First-principles data

InGaS3 in Cm, Cd substituting for In (6-fold site), 16.7% Cd / HSE06@PBE / computed largest eigenvalue gap in the neighborhood of the Fermi level: 1.235 eV / computed energy gap between occupied and unoccupied states: 1.235 eV / M_tot per cell: 1 Bohr magnetons / maximum site-projected spin moment: 0.279 Bohr magnetons [experiment: undoped InGaS3 (P61): band gap = 2.73 eV (imaging spectroscopic ellipsometry)]